When Ba4KSb3O (I4/mcm, no. 140) (+1% [001] uniaxial strain) is calculated with PBE, the energy relative to the unstrained structure is 0.437 meV/atom and the uniaxial stress (+ tensile, − compressive) is 0.397 GPa.
When Ni4Pt3IrSi8 (Pm, no. 6) is calculated with r2SCAN, the density of states within about 0.4 eV of the Fermi energy is 0.252 states/eV per atom.
When NiSi (Pmmn, no. 59) (+2.4% [010] uniaxial strain) is calculated with WC, the density of states within about 0.2 eV of the Fermi energy is 0.271 states/eV per atom and the average Fermi velocity is 5.636 10⁵ m/s.
When Cu2Ni3Co2 (Cm, no. 8) (-0.8% [001] uniaxial strain) is calculated with EAM (force field), the volume is 11.2 Å³/atom.
We ran LDA on wurtzite H4NF (ε_biax = -1% in the (0001) plane) and found that its lowest zone-center optical phonon frequency (negative if imaginary) is 56.38 cm-1, its average high-frequency dielectric constant is 1.847, its static refractive index n(0) averaged over directions is 1.359 and its n_e − n_o is 0.003. When unstrained H4NF (solid, P63mc) is measured, the refractive index is 1.315 (at 589 nm).
When H2ZnSO5 (P-1, no. 2) (-3.6% equibiaxial strain in (100), other strain components zero) is calculated with mBJ (remark: doubtful: the differences between the cells may be largely numerical noise or rounding), the hole effective mass (harmonic mean over directions) is 2.148 mₑ.
When a 2D sheet of ReMoS4 (keeping the MoReSe4 lattice) is calculated with PBE, the density of states within about 0.2 eV of the Fermi energy is 0.458 states/eV per atom.
When PdAuAg2 (Pmm2) (-3% biaxial strain in the (001) plane) is calculated with PBEsol, the volume is 15.7 Å³/atom.
When 4H-ZnS (ε_biax = -0.75% in the (0001) plane) is calculated with PET-OMat-S (machine-learned potential), the lowest zone-center optical phonon frequency (negative if imaginary) is 56.84 cm-1.
We ran PBEsol on Al3Co3Ni2 (P4mm, no. 99) and found that its density is 6.728 g/cm^3, its mean NN distance is 2.394 Å, its lattice constant a is 2.922 Å, its lattice constant c is 10.84 Å and its mean first-shell distance at the Co site is 2.480 Å.
We ran PBE on Sc2GaInN4 (P3m1, no. 156) (keeping the InGaAl2N4 lattice) (remark: without LO-TO splitting) and found that its highest-frequency Γ mode without LO–TO splitting is 771 cm-1.
We ran PET-OMAD-S (machine-learned potential) on GaBaLi3Te4 (P-43m, no. 215) and found that its volume is 32.6 Å³/atom.
When ordered Ge0.5Si0.5O2 (Cmmm, no. 65) (ε_biax = -1.5% in the (001) plane) is calculated with PET-OMat-S (machine-learned potential) (remark: without LO-TO splitting), the highest-frequency Γ mode without LO–TO splitting is 867 cm-1.
When AlTa8TiC6 (P-6m2, no. 187) (-3% [11-20] uniaxial strain) is calculated with RPBE (remark: doubtful: the cells may differ in a second way, such as a distortion that only some of them made, so their differences needn't come from the stated change), the density of states within about 0.4 eV of the Fermi energy is 0.421 states/eV per atom, the spin polarisation near the Fermi level is 5.35 % and the maximum atom-resolved spin moment is 0.380 μ_B.
When ordered Ta0.5Nb0.5C (P-6m2, no. 187) is calculated with PBE, the E_form is -0.54 eV per atom.
When Ba4Y2ScInSe10 (Cm) is calculated with optB88-vdW (remark: doubtful: it includes the strain energy of another functional's geometry), the E_form is -2.00 eV per atom.
We ran PBE+D3(BJ) on a 2D sheet of Bi2Te2Se and found that its hole effective mass (harmonic mean over directions) is 0.519 mₑ.
We ran LAK on VCr3Si4 (R3, no. 146) (remark: doubtful: it includes the strain energy of another functional's geometry) and found that its E_form is -0.01 eV per atom.
We ran PBE on CdHgSeTe (R3m, no. 160) (remark: doubtful) and found that its Hill shear modulus is 12.70 GPa, its isotropic Young's modulus in the Voigt–Reuss–Hill (VRH) scheme is 34.29 GPa, its C11 is 57.94 GPa, its C12 is 29.64 GPa, its C13 is 25.49 GPa and its C33 is 65.18 GPa.
When Ga3PAs2 (I-4m2) (on the lattice of Al3PAs2) is calculated with PBE, the mean NN distance is 2.439 Å and the average distance from the Ga site to its 4 nearest neighbors is 2.449 Å.
We ran r2SCAN+rVV10 on P-AuBr (remark: without LO-TO splitting) and found that its highest-frequency Γ mode without LO–TO splitting is 244 cm-1.
When inverse Heusler CoMn2Si (F-43m, no. 216) is calculated with PBE (remark: doubtful), the density of states within about 0.2 eV of the Fermi energy is 0.755 states/eV per atom, the average Fermi velocity is 1.357 10⁵ m/s, the spin polarisation near the Fermi level is 99.48 % and the maximum atom-resolved spin moment is 2.616 μ_B.
When Nb3Te4 (P63/m) (-2% uniaxial strain along [1-100]) is calculated with r2SCAN, the lattice constant c is 3.683 Å, the density is 7.151 g/cm^3, the mean NN distance is 2.798 Å, the minimum first-shell distance around Nb is 2.781 Å, the maximum distance from Nb to its first-shell neighbors is 3.053 Å and the average lateral strain is 0.554 %. In experiments on unstrained Nb3Te4 (P63/m), a = 10.671, c = 3.647 Å (X-ray powder diffraction).
We ran optB88-vdW on NbWS2Se2 (P3m1, no. 156) (ε_biax = +1.5% in the (0001) plane) and found that its density of states within about 0.2 eV of the Fermi energy is 0.491 states/eV per atom.